Calculated properties

Ac$_{3}$Ge (P6$_{3}$/mmc, #194), lattice fixed to that of Ac$_{3}$Si | DFT-PBEsol (remark: doubtful) | density of states within about 0.2 eV of the Fermi energy 1.052 states/eV per atom
Cd$_{5}$ZnS$_{6}$ (P3m1, #156), +1% biaxial strain parallel to (0001), zero out-of-plane strain | DFT-PBEsol | mean NN distance 2.485 Å | minimum first-shell coordination distance d$_{min}$ of S 2.333 Å | maximum first-shell bond length around sulfur 2.540 Å
Cd$_{2}$AlO$_{4}$ (Fd$\bar{3}$m, #227) | SCAN (remark: doubtful) | density of states within about 0.4 eV of the Fermi energy 0.583 states/eV per atom
C40 tungsten disilicide | DFT (r2SCAN) | average volume per atom 13.3 Å3/atom; vs observed: WSi2 (I4/mmm): volume 13.48 Å³/atom (diffraction)
SnPtS$_{4}$, sheet, uniaxial strain ε$_{xx}$ = +2%, x ∥ shortest lattice vector | DFT-PBEsol | average electron effective mass 0.52 m_0
ordered GaTe$_{0.25}$Se$_{0.5}$S$_{0.25}$ (P3m1, #156) | PBE+D3(BJ) | elastic tensor component C$_{33}$ 35.33 GPa | elastic tensor component C$_{44}$ 10.38 GPa | ν$_{VRH}$ 0.241
TiW$_{2}$NbS$_{8}$ (P3m1, #156), +2% biaxial strain parallel to (0001), zero out-of-plane strain | DFT-PBE | density of states within about 0.4 eV of the Fermi energy 0.306 states/eV per atom
Pd2TeSeS2, sheet, +2% biaxial strain in its plane | PBE0@PBE (remark: doubtful) | IP 6.34 eV
ordered Ge$_{0.75}$Si$_{0.25}$ (C2/m, #12), +3% axial strain in the [001] direction | GFN1-xTB (tight binding) | average volume per atom 24.0 Å3/atom
NbWMo2S8 (Pmm2) | DFT-PBEsol (remark: doubtful) | density of states within about 0.4 eV of the Fermi energy 0.238 states/eV per atom
SrCaRu2O6 (Amm2), -0.8% uniaxial strain along [001] | AM05 (remark: doubtful) | net magnetization 0.00 Bohr magnetons per atom
BAl$_{3}$As$_{4}$ (Amm2, #38), +3% (100) biaxial strain | GLLB-SC | hole conductivity effective mass (directional harmonic mean) 0.186 m_0
WHfS2Se2 (Pm) | PBE+D3(BJ) | density of states within about 0.4 eV of the Fermi energy 0.540 states/eV per atom
ferroelectric orthorhombic hafnium oxide, at a pressure of 9 GPa | vdW-DF-cx | calculated minimum vertical band gap 4.588 eV; vs observed: HfO2 (phase not stated) at ambient pressure: smallest direct gap 5.9 eV
HfGeN2 (P4/mmm) | LAK | average volume per atom 12.0 Å3/atom
Fe$_{2}$GeO (Cmmm, #65) | DFT-PBEsol | density ρ 7.236 g cm⁻³ | mean NN distance 2.114 Å | lattice parameter a 4.907 Å | lattice constant b 7.169 Å | unit-cell parameter c 2.613 Å | average nearest-neighbor distance at the 2-coordinate Fe site 2.005 Å
ordered Mg$_{0.5}$Zn$_{0.5}$O (I$\bar{4}$2d, #122), -1% (100) biaxial strain | DFT (r2SCAN) | calculated electronic band gap 2.55 eV; vs observed: Mg0.5Zn0.5O (alloy): band gap 4.5 eV (film)
HfPN$_{3}$ (Amm2, #38) | GW (G0W0@PBEsol) | calculated minimum vertical band gap 2.019 eV
Ca$_{2}$ScNbO$_{6}$ (P4/mmm, #123) | DFT-PBEsol (remark: doubtful) | hole conductivity effective mass (directional harmonic mean) 0.713 m_0
Mo4SSe7 (Pm), -2.4% uniaxial strain along [100] | GFN1-xTB (tight binding) (remark: doubtful: it relaxed to a cell whose proportions differ from the given one's by over 8%) | average volume per atom 19.6 Å3/atom
cuprite cuprous oxide, +1.2% (001) biaxial strain | DFT (r2SCAN) | average volume per atom 12.9 Å3/atom; vs observed: unstrained Cu2O (Pn-3m): volume 12.96 Å³/atom (diffraction)
Co$_{2}$FeMg (Fm$\bar{3}$m, #225) | DFT (r2SCAN) | net magnetization 1.34 Bohr magnetons per atom
PbHg$_{3}$Se$_{2}$Te$_{2}$ (Cm, #8) | HSE06@PBE | calculated minimum vertical band gap 1.026 eV
ordered Zr$_{0.75}$Ti$_{0.25}$O$_{2}$ (C222, #21), -2.25% (100) biaxial strain | DFT-PBE (remark: doubtful: it includes the strain energy of another functional's geometry) | energy relative to the unstrained structure 12.68 meV atom⁻¹
KSrHfBiO$_{6}$ (F$\bar{4}$3m, #216) | HSE06@PBE | calculated electronic band gap 3.29 eV
TaNbC (P3m1), -0.75% biaxial strain in the (0001) plane | DFT (LDA) | density of states within about 0.2 eV of the Fermi energy 0.317 states/eV per atom | energy relative to the unstrained structure 2.411 meV atom⁻¹ | mean in-plane stress σ$_{∥}$ (positive = tensile) -4.206 GPa
CoAl$_{5}$ (P2/m, #10), +2% (001) biaxial strain | PET-OMat-S (machine-learned potential) | average volume per atom 15.0 Å3/atom
Pb$_{2}$CGe (Pmn2$_{1}$, #31) | PET-MAD-S 1.6 (machine-learned potential) | bulk modulus 56 GPa
ZnTiIr$_{2}$ (Fm$\bar{3}$m, #225), -0.8% (111) biaxial strain | DFT-PBE | lattice parameter a 6.106 Å | density ρ 14.52 g cm⁻³ | mean NN distance 2.636 Å | minimum first-shell coordination distance d$_{min}$ of Ti 2.636 Å | maximum first-shell bond length around titanium 2.669 Å | strain perpendicular to the (111) plane 0.568 %
CoCu (Fd$\bar{3}$m, #227) | MEAM (force field) | bulk modulus 196 GPa
wurtzite gallium antimonide (P6$_{3}$mc, #186), -1% (10$\bar{1}$0) biaxial strain | PET-OMAD-S (machine-learned potential) | lowest optical-branch frequency at the BZ center (negative for an imaginary mode) 38.87 cm^-1
InGa$_{3}$Al$_{2}$As$_{6}$ (P3m1, #156) | TPSS | E$_{form}$ -0.34 eV atom⁻¹